Calculated properties

At the r²SCAN level, intermetallic Mg₃HfIr₈ [P3m1] (fixed Mg₃HfCo₈ cell) shows a density of states within about 0.4 eV of the Fermi energy of 0.405 states/eV per atom. At the GGA-PBEsol level, intermetallic Mn₃Al₅ [Cmmm] (biaxially strained by +0.75% in the (001) plane) shows a density of states within about 0.4 eV of the Fermi energy of 0.549 states/eV per atom, a largest atomic spin magnetic moment of 2.326 μ_B, an elastic strain energy of 0.846 meV per atom and a mean in-plane stress σ∥ (positive = tensile) of 1.477 GPa. At the DFT-LDA level, In₂CuMnS₄ (indium copper manganese sulfide) [Pmm2] shows a density of states within about 0.4 eV of the Fermi energy of 0.421 states/eV per atom, a spin polarization near EF of -72.64 % and a largest atomic spin magnetic moment of 3.838 μ_B. According to r2SCAN+rVV10, HfMo₃Se₂Te₆ [P3m1] has a density of states within about 0.4 eV of the Fermi energy of 0.205 states/eV per atom. At the WC level, AlMn [P4/mmm] (+1.2% biaxial strain in the (001) plane) (remark: not the ground state) shows a density of states within about 0.4 eV of the Fermi energy of 1.445 states/eV per atom and a largest atomic spin magnetic moment of 1.646 μ_B. In the lab, unstrained AlMn (τ, P4/mmm) shows an ordered moment of 1.94 μB (for Mn). According to r2SCAN+rVV10, Pt₂NiPdSe₈ (platinum nickel palladium selenide) [P1̄] has a density of states within about 0.4 eV of the Fermi energy of 0.339 states/eV per atom. According to GGA-PBEsol, PdAsSe [P2₁3] has a density of states within about 0.4 eV of the Fermi energy of 0.435 states/eV per atom. According to DFT-LDA, Cu₂HgSnSe₂Te₂ [P1] has a density of states within about 0.4 eV of the Fermi energy of 0.159 states/eV per atom. At the r2SCAN+rVV10 level, YbRuSe₃ (ytterbium ruthenium selenide) [Pnma] (remark: doubtful: the cells may be in different spin or electronic states, so their differences needn't come from the stated change) shows a density of states within about 0.4 eV of the Fermi energy of 2.182 states/eV per atom. According to r²SCAN, La3MnSb5 [P63/mcm] has a density of states within about 0.4 eV of the Fermi energy of 0.436 states/eV per atom, a spin polarization near EF of 28.50 % and a largest atomic spin magnetic moment of 3.776 μ_B. According to PBEsol+SOC, Sb₂AsTe [C2/m] (ordered P2/m structure with 50% unlike-atom pairs) (remark: doubtful: a label or description may not fit the structure that was computed) has a density of states within about 0.4 eV of the Fermi energy of 0.564 states/eV per atom. According to DFT-LDA, Mo₁₇O₄₇ (molybdenum oxide) [P2/m] has a density of states within about 0.4 eV of the Fermi energy of 0.214 states/eV per atom. At the GGA-PBEsol level, Mg2NiS4 [Imma] shows a density of states within about 0.4 eV of the Fermi energy of 0.475 states/eV per atom. At the HSE level, intermetallic Zr₂VAl₃ [R3̄m] (AFM stacking of FM (101̄1) layers) shows a density of states within about 0.4 eV of the Fermi energy of 0.442 states/eV per atom and a largest atomic spin magnetic moment of 1.925 μ_B. According to rMS-RPBEl, alpha-ThSi2-type lanthanum disilicide [I4₁/amd] has a density of states within about 0.4 eV of the Fermi energy of 0.516 states/eV per atom. According to GGA-PBEsol, Cd₄Sn₂STe₅ [P3m1] (fixed Pb₄Sn₂STe₅ cell) has a density of states within about 0.4 eV of the Fermi energy of 0.179 states/eV per atom. At the optB86b-vdW level, intermetallic TiNb₂WCo₂ [I4mm] shows a density of states within about 0.4 eV of the Fermi energy of 1.123 states/eV per atom. At the r²SCAN level, TaNbO₄ (tantalum niobium oxide) [Pmn2₁] (at 20 GPa) shows a density of states within about 0.4 eV of the Fermi energy of 0.343 states/eV per atom. According to LAK, Ti₃Nb₂V₂N₇ (titanium niobium vanadium nitride) [R3m] (at 10 GPa) has a density of states within about 0.4 eV of the Fermi energy of 0.540 states/eV per atom. According to rMS-RPBEl, WTe₃Se₈ [R3̄m] (remark: doubtful: the average over energy may be far from the value at the Fermi level itself, and can even change the other way) has a density of states within about 0.4 eV of the Fermi energy of 0.359 states/eV per atom. According to v2-sregTM, Sr₃Ag₂Zn₂Sb₄ (strontium silver zinc antimonide) [P3̄m1] has a density of states within about 0.4 eV of the Fermi energy of 0.100 states/eV per atom. At the MVS level, Ti4InO3 [P63/mmc] shows a density of states within about 0.4 eV of the Fermi energy of 0.538 states/eV per atom. At the BEEF-vdW level, intermetallic PtNi [R3̄m] (AFM stacking of FM (112̄0) layers) shows a density of states within about 0.4 eV of the Fermi energy of 1.789 states/eV per atom and a largest atomic spin magnetic moment of 0.458 μ_B. Experimentally, Ni0.5Pt0.5 (alloy, Fm-3m) has an ordered moment of 0.28 μB (for Ni, magnetic diffuse neutron scattering). According to TPSS, In₃Ga₃PSb₅ [Pmm2] has a density of states within about 0.4 eV of the Fermi energy of 0.415 states/eV per atom.